crystal	symmetry	system	functional	remark	result	expt.
SmPd2Al3	P6/mmm, no. 191	-	r2SCAN meta-GGA	4f moments left out	total magnetic moment per atom 0.00 μB/atom	saturation moment per atom 0.02667 μB (single crystal, 1.9 K, SQUID magnetometry)
CsSbCl4	P2/c, no. 13	-	vdW-DF3-opt2	-	volume 33.1 Å³/atom	-
Nb2Cr2C3(201)	C2/m, no. 12	without spin polarization	DFT (PBEsol)	-	work function φ 4.02 eV	-
Hf5Ge3	P6_3/mcm, no. 193	-	RPBE	−2.87 eV and −3.15 eV on other faces	O adsorption energy (RPBE) -3.143 eV	-
Ag2MgSiS4	I-42m, no. 121	-	HSE06 hybrid DFT	-	calculated lowest direct bandgap 2.74 eV; calculated band-gap energy (incl. SOC) 2.64 eV	-
nickel tungstate	P2/c, no. 13	neutral vacant O site, under oxygen-rich conditions	r²SCANh	-	formation energy 5.33 eV	-
Ba15Cu32SnO32(100)	I-4m2, no. 119	-	r2SCAN meta-GGA	may be polar	surface energy γ 0.70 J m-2	-
ordered Ba0.0625Ca0.9375Bi2O4	C2/m, no. 12	without spin polarization	r²SCAN+rVV10	-	density ρ 7.33 g/cm3; cohesion energy 4.56 eV per atom	-
marcasite-type RuAs2	Pnnm	permittivity: HSE06	an optimally tuned hybrid (PBE-based, from HSE06's permittivity, with a spin-orbit correction)	-	min. direct gap minus E_g (optimally tuned hybrid DFT) 0.45 eV	-
Ag24FeSb7O32	P1, no. 1	-	HSE06 hybrid DFT	-	calculated band gap 1.18 eV	-
α-molybdenum digermanide	-	-	DFT (PBEsol)	-	weighted surface energy of the Wulff shape 1.92 J m-2; percentage of total facet area from the dominant form in the equilibrium morphology 26 %; equilibrium morphology flatness 1.08; Wulff shape elongation 1.06; Wulff shape sphericity Ψ 0.96; energy of formation for a particle 5 nanometres in size -0.015 eV per atom	-
Sr3Al2P4	C2/c, no. 15	-	the study of doping limits (r²SCAN+rVV10, against HSE06's band edges)	-	depth of the n-type pinning level below the bottom of the conduction band -0.284 eV; p-type Fermi level limit above E_v -0.19 eV	-
AcIr2In2	P4/nmm, no. 129	-	r2SCAN meta-GGA	-	Wulff shape elongation 1.09; equilibrium morphology flatness 1; percentage of total facet area from the dominant form in the equilibrium morphology 20 %; weighted surface energy of the Wulff shape 1.13 J m-2; energy of formation for a particle 5 nanometres in size -0.305 eV per atom; Wulff shape sphericity Ψ 0.97	-
SrMo2O4(AsO4)2	P2_1/c, no. 14	-	r2SCAN meta-GGA	-	volume 14.0 Å³/atom	-
Ta3GaC	Cmcm, no. 63	-	revTPSS	-	formation enthalpy -0.57 eV per atom	-
Ba3Sn2	R-3, no. 148	-	r²SCAN+rVV10	the magnetic order is undecided	total magnetic moment per atom 0.06 μB/atom	-